First-principles data

r²SCAN+rVV10 gives the (11-20) surface of GaAl3AsSb3 in R3m (8.6 Å film) a VBM depth below vacuum of 5.13 eV. DFT-PBE predicts that Zn replacing Ag (Zn_Ag) (site 1 of 2) in ε-Ag3Sn (substituted fraction x = 1/24) has a DOS within ~0.4 eV of EF of 0.271 states/eV per atom. DFT (LDA) predicts that the (010) surface of HfTiN2 in C2/m (4.6 Å film) has a DOS within ~0.2 eV of EF of 0.647 states/eV per atom. DFT-r2SCAN predicts that a (100) film of nickel germanide (NiGe) (thickness ~8 Å, Al replacing the outermost Ge atoms) has a calculated Eg of 0.00 eV. WC gives the (110) face of galena (lead sulfide) in No. 225 (8.5 Å slab) a VBM depth below vacuum of 4.57 eV. In experiments on PbS (Fm-3m), the ionisation energy is 5 eV (photoemission threshold). DFT-PBE predicts that fcc cobalt (111) (14.2 Å slab) has a work function φ of 4.99 eV. Measurements on Co (fcc, Fm-3m) find a work function of 5 eV. DFT-PBEsol predicts that wurtzite GaN in P63mc has a mean atomic volume of 11.4 A^3/atom. Experiment gives it a volume of 11.52 Å³/atom (diffraction). revTPSS gives As replacing Se (As_Se) (site 1 of 3) in NbMoSSe3 in No. 156 (substituted fraction x = 1/12) (remark: doubtful: it includes the strain energy of another functional's geometry) a substitution energy of 1.53 eV. DFT-PBE predicts that Li2ZnSi2O6 in P2 has a formation enthalpy of -2.40 eV atom⁻¹. optB88-vdW predicts that C49 titanium disilicide (001) in No. 63 (5.3 Å slab) (remark: doubtful: it includes the strain energy of another functional's geometry) has an E_surf of 1.72 J m⁻². DFT (LDA) gives F replacing O (F_O) in Y2CO in No. 166 (substituted fraction x = 1/7) (remark: doubtful: it includes the strain energy of another functional's geometry) a substitution energy of 0.39 eV. DFT (LDA) gives InGa3TeSe3 in No. 156 (remark: doubtful: it includes the strain energy of another functional's geometry) a formation enthalpy of -0.44 eV atom⁻¹. EAM (force field) gives CoAg3 intermetallic in No. 221 (remark: not the ground state) a shear sound speed (polycrystalline) of 2.141 km s⁻¹ and a θD from the mean sound velocity of 286.1 K. DFT (LDA) gives the (11-20) surface of GaAlNP in P3m1 (7.0 Å film) an EA of 4.50 eV. DFT-PBEsol gives the (100) face of cerium ruthenium silicide CeRu2Si2 in No. 139 (8.3 Å slab) a net magnetic moment μ of 0.04 μ_B/atom. PBE+D3+SOC predicts that a sheet of TlGaSeTe in No. 186 (2-layer) has a work function φ of 4.68 eV. DFT-PBEsol gives a neutral missing Al atom (v_Al) (6-fold site) in TbAl4 intermetallic in No. 74 (30-atom host supercell) (remark: doubtful) a DOS within ~0.4 eV of EF of 1.374 states/eV per atom and a degree of spin polarisation around EF of -76.34 %. HSE06@PBE gives a neutral missing Ge atom (v_Ge) in chalcopyrite magnesium germanium phosphide (32-atom host supercell) a calculated largest gap near EF of 1.470 eV and a calculated occupied-unoccupied gap of 1.470 eV. Experiment gives undoped MgGeP2 (sphalerite, F-43m) a band gap of 2.0 eV. DFT-PBE predicts that the (001) surface of Ti2Sb in I4/mmm (7.4 Å film) has an E_surf of 0.94 J m⁻². DFT-PBE gives a sheet of rhombohedral germanium selenide in No. 160 (2-layer) (remark: doubtful) a VBM depth below vacuum of 4.45 eV. When GeSe (orthorhombic (GeS-type, Pnma)) is measured, the ionisation energy is 5.47 eV (photoemission). DFT-r2SCAN predicts that In4Ga2NSb5 in No. 156 has a mean atomic volume of 29.7 A^3/atom. DFT-r2SCAN gives BaSrZnWO6 in No. 216 (remark: doubtful: the cell and its end members may not have kept one structure) an excess enthalpy over a mechanical mixture of Fm-3m Sr2ZnWO6 and Fm-3m Ba2ZnWO6 of 6.246 meV atom⁻¹. HSE06+D3(BJ) predicts that Cs2PdI2Br4 in No. 139 (remark: doubtful: the k-points may have missed a band edge, or a crossing of bands) has a calculated Eg of 1.52 eV. DFT-PBEsol predicts that the (110) face of CoPdNi intermetallic in No. 107 (5.5 Å slab) has a calculated Eg of 0.00 eV.